First-principles data

With PBEsol, we obtain for a (0001)-oriented film of TaCo$_3$ (approx. thickness 10 Å, Al instead of the outermost Co) a work function of 4.28 eV. Calculations on Si2GeC in P-4m2 with PBEsol yield a density of states within about 0.4 eV of the Fermi level of 0.191 states/eV per atom. Calculations on zircon-type hafnium silicate with PBEsol yield a calculated smallest direct gap of 5.835 eV. Calculations on a (100)-oriented orthorhombic ruthenium diboride surface (5.7 Å thick film) with PBEsol yield a surface energy of 2.88 J/m². Calculations on a (11$\bar{2}$0)-oriented Ga$_2$AlAs$_2$Sb surface in P3m1 (6.3 Å thick film) with PBE yield an electron affinity of 4.69 eV. With PBEsol, we obtain for a neutral interstitial oxygen atom (O$_{\mathrm{i}}$) in Al$_2$B$_4$PN$_5$ in C222 (relative to the pure elements, supercell of 24 atoms) a formation energy of 0.52 eV. With PBE, we obtain for a (100)-oriented film of RuP (ruthenium monophosphide) (film thickness ~8 Å) a density of states within about 0.2 eV of the Fermi level of 0.792 states/eV per atom. Calculations on a sheet of Si4Ge2As3P3 with PBE (remark: doubtful) yield an ionization energy of 5.51 eV. Calculations on oxygen-site chlorine (Cl$_{\mathrm{O}}$) in α-platinum dioxide in P$\bar{3}$m1 (1 in every 18 substituted) with LDA (remark: doubtful) yield a net spin moment of the cell of 0.407 μB and a largest spin moment on one atom of 0.069 μB. Calculations on a (001)-oriented Ti$_2$CrN$_3$ surface in Immm (8.8 Å thick film) with PBEsol yield a magnetic moment of 0.34 μB per atom. Calculations on a neutral Mo interstitial in WMoSe2Te2 in P3m1 (24-atom cell) with LDA yield a calculated gap between filled and empty levels of 0.129 eV. With r2SCAN, we obtain for the (010) surface of Ta$_2$O$_5$ (tantalum pentoxide) in Pmmn (19.7 Å thick film) an ionization energy of 5.87 eV. Calculations on As substituting for Ge in CaPd2Ge2 in I4/mmm (1 in 10) with LDA (remark: doubtful: it includes the strain energy of another functional's geometry) yield a substitution energy of -0.08 eV. Calculations on a sheet of Ge5SiAsP5 in Cm (3 layers) with PBE+D3(BJ) (remark: doubtful) yield an ionization energy of 4.97 eV. With PW91, we obtain for the (11-20) surface of InGaAsSb in P3m1 (8.7 Å film) a calculated smallest direct gap of 0.943 eV. With PBE, we obtain for ferroelectric lithium tantalate in R3c a volume of 10.9 Å³ per atom. In the lab, it shows a volume of 10.57 Å³/atom (293 K, diffraction). With PBEsol, we obtain for Ta$_5$NbC$_6$ in Pmmm a lattice constant a of 3.142 Å, a lattice constant b of 4.447 Å, a lattice constant c of 9.427 Å, a density of 13.49 g/cm³, a mean distance to the nearest neighbour of 2.217 Å and a mean distance from Ta to its 6 nearest neighbours of 2.221 Å. With r2SCAN+SOC, we obtain for a neutral carbon-site vacancy (v$_{\mathrm{C}}$) (next to 3 Hf and 3 Nb) in HfNb$_2$VC$_4$ in R3m (32-site supercell) a density of states within about 0.4 eV of the Fermi level of 0.392 states/eV per atom. Calculations on the (001) surface of AgTaS3 in Pnma (18.4 Å film) with HSE06@PBE yield an ionization energy of 6.28 eV. Calculations on a (11$\bar{2}$0)-oriented W$_2$CO surface in P3m1 (7.3 Å thick film) with r2SCAN (remark: doubtful: it includes the strain energy of another functional's geometry) yield a surface energy of 0.97 J/m². With PBE, we obtain for ZrTiGe$_2$ in Amm2 a density of states within about 0.2 eV of the Fermi level of 0.454 states/eV per atom and a mean Fermi velocity of 3.669 10⁵ m/s. With rigid-ion Morse (force field), we obtain for ZrSiO$_4$ (zirconium silicate) in Cmmm a volume of 10.5 Å³ per atom. In the lab, ZrSiO4 (I41/amd) shows a volume of 10.93 Å³/atom (diffraction). With r2SCAN, we obtain for Sr2TiNbO6 in I4/m a density of states within about 0.4 eV of the Fermi level of 0.221 states/eV per atom. Calculations on lithium-site zinc (Zn$_{\mathrm{Li}}$) (9-fold site) in hexagonal lithium phosphide in P6$_3$/mmc (doped at 1 in 54, biaxially strained by +2% in the (0001) plane) with HSE06 yield a calculated widest gap near the Fermi level of 0.822 eV, a calculated gap between filled and empty levels of 0.000 eV and a largest spin moment on one atom of 0.050 μB.